Calculated properties

Crystal & Symmetry & System & Method & Remark & Average volume per atom [Å3/atom] & measured \\
\hline
MgHgZnS3 & Pmm2 & - & PBEsol & - & 22 & - \\
MgCdB$_{4}$ & Pmmm, No. 47 & - & PBEsol & - & 10 & - \\
VZn$_{3}$ & Pm$\bar{3}$m, No. 221 & - & MACE-MPA-0 (machine-learned potential) & - & 14 & volume 14.24 Å³/atom (diffraction) \\
TaNb$_{5}$As$_{2}$P$_{4}$ & P1, No. 1 & - & PBEsol & - & 16 & - \\
Ni$_{2}$CuAl$_{3}$ & Cmmm, No. 65 & - & HSE12s & - & 12 & - \\
Na$_{2}$YScTe$_{4}$ & P2/m, No. 10 & - & PET-MAD-S 1.6+D3(BJ) (machine-learned potential) & - & 29 & - \\
MgCd$_{2}$ZnSe$_{4}$ & Cm, No. 8 & - & HSE06 & - & 27 & - \\
CdZnSSe & Pmm2, No. 25 & - & PBEsol & - & 23 & - \\
In$_{3}$Ga$_{5}$Sb$_{8}$ & P3m1, No. 156 & - & r2SCAN+D3(BJ) & - & 31 & - \\
α-tantalum hemicarbide & - & ε$_{biax}$ = +0.8% in the (11$\bar{2}$0) plane & HSE06 & - & 14 & unstrained Ta2C (P-3m1): volume 13.77 Å³/atom (293 K, diffraction) \\
NiCu3 & C2/m & - & EAM (force field) & - & 12 & - \\
L21 TiCo$_{2}$Al & - & - & SevenNet-0 (machine-learned potential) & - & 12 & - \\
elpasolite Cs$_{2}$KCuF$_{6}$ & - & - & OFR2 & - & 18 & - \\
WMo$_{2}$Cr & P4mm, No. 99 & - & r2SCAN & - & 15 & - \\
Ca$_{2}$Ag$_{3}$ & P$\bar{3}$m1, No. 164 & - & r2SCAN+SOC & - & 26 & - \\
Mg$_{4}$BiSbN$_{6}$ & Cm, No. 8 & - & PBEsol & - & 14 & - \\
HfNb$_{2}$MoC$_{4}$ & P2/m, No. 10 & - & PET-OMat-S (machine-learned potential) & - & 11 & - \\
chalcopyrite zinc germanium phosphide & - & - & GAM & - & 21 & volume 20.05 Å³/atom (diffraction) \\
WSeTe & C2/m, No. 12 & - & optB88-vdW & - & 24 & - \\
TaNbAl$_{6}$ & P4/mmm, No. 123 & - & HSE06 & - & 17 & - \\
Gd$_{3}$RbNa$_{2}$S$_{6}$ & C2/m, No. 12 & - & SevenNet-0 (machine-learned potential) & - & 26 & - \\
BeGeN2 & I-42d & +0.8% biaxial strain in the (100) plane & PET-MAD-S 1.6 (machine-learned potential) & - & 9 & - \\
HfIn$_{2}$Al & I$\bar{4}$m2, No. 119 & - & SevenNet-0 (machine-learned potential) & - & 21 & - \\
chalcopyrite CuGaS2 & I-42d & -1% uniaxial strain along [110] & r2SCAN & - & 19 & unstrained CuGaS2 (I-42d): volume 18.72 Å³/atom (diffraction) \\
In4AlPAs4 & Imm2 & +1% uniaxial strain along [100] & r2SCAN & - & 27 & - \\
Ti$_{3}$Cu$_{2}$Zn & P4/mmm, No. 123 & - & r2SCAN & - & 15 & - \\
ZnAsS & Pmn2$_{1}$, No. 31 & - & SevenNet-l3i5 (machine-learned potential) & - & 19 & - \\
Ba$_{2}$Sr$_{2}$Zn$_{4}$Si$_{3}$Ge & I4mm, No. 107 & - & LDA & - & 23 & - \\
YBi3O4Se2 & Amm2 & +0.5% biaxial strain in the (001) plane & r2SCAN+rVV10 & - & 18 & - \\
Ba$_{2}$SrCa$_{3}$As$_{6}$ & R32, No. 155 & - & optB88-vdW & - & 31 & - \\
MnPt$_{4}$ & I4/m, No. 87 & - & PBEsol & not the ground state & 15 & - \\
Mo2GeSi3 & C2 & - & r2SCAN & - & 14 & - \\